DFT results

DFT-PBEsol run on KNaFeF4 (space group I4mm, no. 107), P = 3 GPa finished: lattice constant a = 4.051 angstrom, cell length c = 11.91 angstrom, D_calc = 3.295 g/cm3, avg. NN distance rNN = 2.086 angstrom, smallest first-neighbour distance of sodium = 2.288 angstrom, longest Na bond length in the first coordination shell = 2.877 angstrom
DFT-r2SCAN run on W2MoO9 (space group P4/mmm, no. 123), P = 8 GPa finished: lattice constant a = 3.765 angstrom, cell length c = 11.29 angstrom, D_calc = 6.302 g/cm3, avg. NN distance rNN = 1.881 angstrom, smallest first-neighbour distance of tungsten = 1.883 angstrom, longest W bond length in the first coordination shell = 1.887 angstrom
DFT-PBEsol run on epsilon-TiH2 (space group I4/mmm) finished: lattice constant a = 3.177 angstrom, cell length c = 4.136 angstrom, D_calc = 3.968 g/cm3, avg. NN distance rNN = 1.895 angstrom [measured: a = 3.2, c = 4.27 Å (80 K), density = 3.9 g/cm³ (tetragonal)]
DFT-PBE run on YScAl2N4 (space group Pmm2, no. 25), biaxially strained by -2% in the (001) plane finished: lattice constant a = 3.018 angstrom, length of lattice vector b = 4.500 angstrom, cell length c = 6.247 angstrom, D_calc = 4.773 g/cm3, avg. NN distance rNN = 2.092 angstrom, smallest first-neighbour distance of nitrogen = 2.011 angstrom